First-principles data

Crystal & Symmetry & System & experiment & Functional & Calculated bandgap [eV] \\
\hline
Ga$_2$AlN$_2$P & Imm2 & +0.5% (100) biaxial strain & - & HSE06 hybrid DFT & 0.98 \\
FeGe$_2$ & I4/mcm & -0.8% [001] uniaxial strain & unstrained FeGe2 (I4/mcm): band gap = 0 eV (metallic, no gap) & DFT-LDA & 0.00 \\
Ga2Al2AsSb3 & R3m & on the lattice of Ga2Al2PSb3 & - & HSE06 hybrid DFT & 0.21 \\
BeZn$_5$SSe$_5$ & Pm & - & - & HSE06 hybrid DFT & 2.76 \\
LiYSe$_2$ & I4$_1$/amd & keeping the LiYS$_2$ lattice & - & HSE06 hybrid DFT & 2.04 \\
LaZn$_3$ & P6$_3$/mmc & - & - & HISS & 0.00 \\
rock salt CdO & - & - & optical gap = 2.5 eV (direct) & HSE06 hybrid DFT & 0.89 \\
Na$_2$Ga$_2$OSe$_3$ & C2 & +1% [010] uniaxial strain & - & HSE06 hybrid DFT & 2.74 \\
ordered Mg$_{0.5}$Zn$_{0.5}$O & P-4m2 & under 4.5 GPa & Mg0.5Zn0.5O (alloy, P63mc): band gap = 4.5 eV (film) & DSH & 5.24 \\
4H-Ag & P6$_3$/mmc & -2% (0001) biaxial strain & unstrained Ag (Fm-3m): band gap = 0 eV (a metal, no gap) & HSE06 hybrid DFT & 0.00 \\
Mo$_4$AlSnC$_2$ & P-6m2 & - & - & HSE06 hybrid DFT & 0.00 \\
V$_2$Pd & P4/nmm & under 2 GPa & - & r2SCAN meta-GGA & 0.00 \\
Y$_4$NO$_3$ & Pm-3m & - & - & HSE06 hybrid DFT & 0.00 \\
BaPtSn$_3$ & I4mm & - & - & OFR2 & 0.00 \\
CClF3 & Cmc21 & at 8 GPa & - & DD-r2SCANH & 11.45 \\
AgIn$_5$Se$_8$ & P-42m & - & band gap = 1.1 eV (polycrystal, UV-vis absorption edge) & r2SCAN meta-GGA & 0.66 \\
Al$_3$P$_2$As & P3m1 & +0.75% [1-100] uniaxial strain & - & HSE06 hybrid DFT & 2.02 \\
TeSe2 & C2 & -0.8% uniaxial strain along [010] & - & HSE06+D3 & 1.58 \\
Fr$_2$RhF$_5$ & P4/mmm & - & - & r2SCAN+D3(BJ) & 0.68 \\
scheelite-type BaMoO4 & I41/a & - & optical gap = 4.5 eV (scheelite, powder, ball-milled 5 h at 500 rpm, crystallite size 24 nm, UV-Vis absorption) & WC & 3.86 \\
ZnSe & Cm & - & ZnSe (F-43m): band gap = 2.6 eV (300 K) & r2SCAN+D3(BJ) & 1.97 \\
BaNaMg$_2$In$_2$ & P-3m1 & - & - & HSE06 hybrid DFT & 0.00 \\
2H-WSe2 & P63/mmc & +0.75% biaxial strain in the (0001) plane & unstrained WSe2 (2H, P63/mmc): band gap = 1.2 eV (bulk, indirect) & mBEEF & 1.24 \\
Cd$_2$HgBeS$_4$ & Pmm2 & - & - & r2SCAN0+SOC & 2.85 \\
InGa$_3$TiSb$_5$ & R3m & keeping the InGa$_3$AlSb$_5$ lattice & - & r2SCAN meta-GGA & 0.00 \\
ordered Ti$_{0.5}$Zr$_{0.5}$Ni & Amm2 & - & - & HSE06 hybrid DFT & 0.00 \\
In3GaN3Sb & R3m & - & - & HISS & 0.00 \\
Sc$_8$Zr$_2$ZnHg & I4/mmm & +1% [110] uniaxial strain & - & HSE06 hybrid DFT & 0.00 \\
GeO$_2$ & Pa-3 & - & GeO2 (amorphous): optical gap = 5.6 eV (absorption edge, fused glass) & DD-RSH-CAM & 4.22 \\
RbKCa$_2$Sb$_2$ & P4mm & - & - & GW (G0W0@HSE06) & 2.59 \\
Mo$_5$Cu & P4/mmm & - & - & DFT-LDA & 0.00 \\
MgSe & P4$_2$/mnm & [001]–[110] shear strain: +2.25% & unstrained MgSe (zinc blende, F-43m): band gap = 4.05 eV (300 K) & HSE06 hybrid DFT & 3.63 \\